Within HSE06 hybrid DFT, tetragonal CsCuI₂ (space group No. 119) is found to have a calculated Eg of 3.3 eV.
Within r2SCAN meta-GGA, hexagonal MnPtGa (space group No. 194) is found to have a magnetization M of 1.4 μB per atom. When MnPtGa (P63/mmc) is measured, the net moment is 1.1 μB/atom (saturated by a field of about 0.5 T along c, from 2 to 50 K, by magnetometry, on a single crystal).
Within r2SCAN meta-GGA, cubic Ag₂FeO₄ (space group No. 227) is found to have a ΔHf of -0.6 eV per atom.
Na2NiPdF6 (space group Pc) was studied in r2SCAN+U, where its calculated smallest valence-to-conduction band separation at the same k-point equals 2.10 eV.
Rh2GeSi (space group P21/m) was studied in r2SCAN meta-GGA, where its mass density equals 8.86 g/cm^3, its decomposition energy (negative if stable) equals 2 meV per atom, its cohesive energy (E_coh) equals 5.56 eV per atom and its total DOS at the Fermi energy equals 0.41 per eV per atom.
Within r2SCAN+rVV10, CdZr2N2Cl4 (space group P63mc) is found to have a bulk modulus B0 of 41 GPa.
rhombohedral NaOCN (space group No. 160) was studied in DFT (PBE), where its ΔHf equals -0.9 eV per atom. Experiment gives it a formation enthalpy of -405 kJ/mol (298.15 K, critically evaluated thermochemical data).
Within r2SCAN meta-GGA, the (1 1 1) full-Heusler YPd₂Sb surface is found to have an E_vac − EF of 4.6 eV.
Within r2SCAN+D4, triclinic N₂S₆O₄ (space group No. 1) is found to have a cell volume per atom of 18 Å³ per atom.
Within r2SCAN+rVV10, trigonal ThIrI (space group No. 164) is found to have a magnetization M of 0.0 μB per atom.
tetragonal KAlH₄ (space group No. 137) was studied in HSE06 hybrid DFT, where its magnetization M equals 0.0 μB per atom.
Within HSE06 hybrid DFT, tetragonal BaZnF₄ (space group No. 121) is found to have a cell volume per atom of 18 Å³ per atom. Experimentally, BaZnF4 (Cmc21) has a volume of 14.79 Å³/atom (10 K, diffraction).
K4RhO5 (space group I4) was studied in r2SCAN meta-GGA, where its cell volume per atom equals 17 Å³ per atom.
Within r2SCAN meta-GGA, orthorhombic Rb₂Sr(O₂)₂ (space group No. 72) is found to have a mass density of 4.15 g/cm^3, a decomposition energy (negative if stable) of 10 meV per atom and a cohesive energy (E_coh) of 3.66 eV per atom.
Within r2SCAN meta-GGA, rhombohedral Al₃CrO₆ (space group No. 146) is found to have a maximum local moment m_max of 2.40 μ_B, a Js of 0.00 T and an energy of the lowest non-ferromagnetic order relative to the ferromagnetic state of -2 meV per magnetic atom.
monoclinic Fe₂ZrBr₁₀ (space group No. 12) was studied in r2SCAN+rVV10, where its ΔHf equals -1.0 eV per atom.